compound, space group, case, expt., method, remark, result
Cd3In2S6, R3, -, -, HSEsol, -, formation energy from the elements -0.71 eV per atom
HfPdGa, P-6m2, -, -, DFT-PBE, -, calculated E_gap 0.00 eV
MgCrO2, P2/c, -, -, r2SCAN+U, -, mass density 4.40 g/cm³; ΔE vs. competing phases 141 meV/atom
LiCrSiO4, Imma, element: Li, -, r2SCAN+U, -, average Li binding energy 4.93 eV per atom; average voltage for full Li extraction 4.93 V; volume change upon lithium uptake relative to the lithium-free structure 5.4 %; decomposition energy after full lithium extraction (negative if stable) 305 meV/atom; average voltage for complete lithium deintercalation 4.93 V
Bi2SiO5, Cmc2_1, -, -, r2SCAN+rVV10, -, mass density 7.97 g/cm³; ΔE vs. competing phases 2 meV/atom; atomization energy per atom 5.07 eV per atom
TiNiGe, R-3m, -, -, DFT-r2SCAN, -, volume per atom 14.6 A^3/atom
Lu3InO6, R-3, -, -, DFT-r2SCAN, -, formation energy from the elements -3.34 eV per atom
InCr5S8, Cm, -, -, DFT-r2SCAN, -, formation energy from the elements -0.98 eV per atom
MgMnGe, P4/nmm, -, -, DFT-r2SCAN, -, shear modulus 46 GPa; Young's modulus (Y) 112 GPa
Li2O, Fm-3m, -, optical gap = 6.6 eV (optical absorption), HISS, -, calculated HISS band gap 7.54 eV; calculated E_g^dir − E_g (HISS) 0.68 eV
KBCl4, Cmc2_1, -, -, DFT-PBE, -, mass density 1.70 g/cm³; ΔE vs. competing phases 4 meV/atom; atomization energy per atom 3.51 eV per atom
NaAg2PS4, I-42m, -, -, r2SCAN+rVV10, -, mass density 3.98 g/cm³; ΔE vs. competing phases 9 meV/atom; atomization energy per atom 3.43 eV per atom
BaB2O4, Pbcn, -, "BaB2O4 (β, R3c): density = 3.85 g/cm³ (298 K)", DFT-r2SCAN, -, mass density 3.75 g/cm³; ΔE vs. competing phases 9 meV/atom; atomization energy per atom 6.57 eV per atom
TlAl2SbO6, C2/m, -, -, DFT-HSE06, -, calculated E_gap 4.70 eV
LiBO2, Cmc21, -, "LiBO2 (phase not stated): density = 2.18 g/cm³ (298 K, monoclinic)", DFT-r2SCAN, -, mass density 2.17 g/cm³; ΔE vs. competing phases 21 meV/atom; atomization energy per atom 5.90 eV per atom
Mg6Al2O9, P-31m, -, -, r2SCANh, -, calculated E_gap 6.77 eV
TlBF4, Pnma, -, -, DFT-r2SCAN, -, formation energy from the elements -2.83 eV per atom
alpha-Cs2MoO4, Pnma, -, "formation enthalpy = -1515 kJ/mol (powder, 298.15 K, solution calorimetry in CsOH solution)", r2SCANh, -, formation energy from the elements -2.27 eV per atom
CsLi2SbS4, I-42m, -, -, r2SCAN+rVV10, -, formation energy from the elements -0.99 eV per atom
Cs4Ni3IrO8, C2/m, -, -, DFT-r2SCAN, -, mass density 5.22 g/cm³; ΔE vs. competing phases 36 meV/atom; atomization energy per atom 4.18 eV per atom
LiCrH2, P4/mmm, -, -, DFT-r2SCAN, -, formation energy from the elements -0.03 eV per atom
TlFeCrF6, Imma, -, -, r2SCAN+U, the magnetic order is undecided, maximum on-site magnetic moment 3.46 Bohr magnetons; magnetic polarization J 0.00 T; energy of the lowest non-ferromagnetic order relative to the ferromagnetic state -12 meV per magnetic atom
ZnCrWO7, P2_1, -, -, DFT-r2SCAN, -, bulk modulus B 23 GPa
RbRh(SO4)2, C2/m, -, -, r2SCAN+rVV10, -, calculated E_gap 1.84 eV